DFT results

TiS5 (space group Cmcm) by rev-vdW-DF2 → volume 20 Å³/atom
VScO₃ (space group Pnma, No. 62), ε_[010] = -0.5%, uniaxial by HSE → volume 10 Å³/atom
Ba2MgAgAl4 (space group C2/m), +0.8% uniaxial strain along [010] by r²SCAN → volume 29 Å³/atom
CuPt-ordered Ga2PAs (space group R3m), at 2 GPa by GGA-PBEsol → volume 21 Å³/atom
gamma-uranium by GGA-PBEsol → volume 19 Å³/atom; vs lab value: volume = 22.22 Å³/atom (diffraction)
Ru₄Zr₂TaGe₂Si₂ (space group Immm, No. 71) by HSE → volume 15 Å³/atom
Cu₆PtNb₂Ti (space group P4mm, No. 99) by r²SCAN → volume 14 Å³/atom
Ga₂Co₂Ir₂FeMn (space group P4̄m2, No. 115) by BEEF-vdW → volume 13 Å³/atom
PtSrGe₂ (space group R3̄m, No. 166) by MACE-MPA-0 (machine-learned potential) → volume 22 Å³/atom
Sn₅Ge₃Si₄ (space group P3m1, No. 156) by GGA-PBEsol → volume 26 Å³/atom
CuSrBaAsO (space group Pm, No. 6), ordering with Pm symmetry, 64% of pairs unlike by r²SCAN → volume 23 Å³/atom
C₄H₅N₃O₂ (space group P1, No. 1), at a pressure of 6 GPa by PET-OMat-S+D3(BJ) (machine-learned potential) (remark: doubtful: it relaxed to a cell whose proportions differ from the given one's by over 8%) → volume 8 Å³/atom; vs lab value: C4H5N3O2 (P1) at ambient pressure: volume = 9.69 Å³/atom (105 K, diffraction)
W₅Nb₄ (space group I4/mmm, No. 139), ε_[110] = +1.2%, uniaxial by PET-OMAD-S (machine-learned potential) → volume 17 Å³/atom
B2 GaCo, ε_[001] = +2.4%, uniaxial by r²SCAN-L → volume 12 Å³/atom; vs lab value: unstrained GaCo (Pm-3m): volume = 11.98 Å³/atom (diffraction)
ZnTiF₆ (zinc hexafluorotitanate) (space group Fm3̄m, No. 225) by vdW-DF2 → volume 16 Å³/atom
CaH₂ (calcium hydride) (space group Fm3̄m, No. 225) by GGA-PBEsol → volume 13 Å³/atom; vs lab value: CaH2 (Pnma): volume = 12.23 Å³/atom (293 K, diffraction)